Benchmark for tetragonal YC2

Density. In the lab it is 4.528 g/cm³ (CaC2 type), 4.58 g/cm³ (X-ray density) and 4.53 g/cm³ (tetragonal, theoretical). Calculations give 4.49 g/cm³ with r²SCAN, 4.48 g/cm³ with GGA-PBE, 4.643 g/cm³ with GGA-PBEsol, 4.55 g/cm³ with rev-vdW-DF2 and 4.53 g/cm³ with r²SCAN+rVV10.

Cohesive energy. In the lab it is 6.81 eV per atom (tetragonal, atomization energy from thermochemical data at 298 K). Calculations give 6.97 eV/atom with r²SCAN+rVV10, 6.81 eV/atom with r²SCAN and 6.85 eV/atom with GGA-PBE.

Superconducting temperature. Measurements give 3.88 K (CaC2 type (C11a), body-centred tetragonal, polycrystal, arc-melted, magnetic susceptibility), 3.75 K (tetragonal), 3.9 K and 4.02 K (at the onset of a sharp transition, on a heat-treated sample). Calculations give 2.6 K with isotropic Eliashberg theory in PBEsol, 3.7 K with r²SCAN, by McMillan's formula, 3.3 K with anisotropic Eliashberg theory in r²SCAN, 3.1 K with isotropic Eliashberg theory in r²SCAN, 3.8 K with r²SCAN, by Allen and Dynes formula, 2.7 K with anisotropic Eliashberg theory in PBEsol and 3.1 K with r²SCAN.

Lattice constant a. Measurements give 3.664 Å (CaC2 type, 297 K, neutron diffraction), 3.66 Å (tetragonal, CaC2 type), 3.661 Å (CaC2 type) and 3.663 Å (tetragonal). Calculations give 3.676 Å with r²SCAN, 3.677 Å with GGA-PBE and 3.624 Å with GGA-PBEsol.